Simulation summary

## orthorhombic palladium disulfide, geometry: r2SCAN
PBE0 results
calculated direct band gap: 2.70 eV

## tetragonal palladium monoselenide [P4_2/mbc]
vdW-DF-cx results
atomic volume: 20 Å3/atom
observed: volume 19.50 Å³/atom (153 K, diffraction)